Computed values

[HSE06@PBE] 3R-MoSe2, 2D form, 3 layers: calculated E_gap = 1.4 eV [experiment: MoSe2 (R3m): optical gap 1.54 eV (nanostructure, 1 layer, photoluminescence)]
[optB88-vdW] rhombohedral CaAsTe3 in R-3, rhombohedral: calculated E_gap = 0.8 eV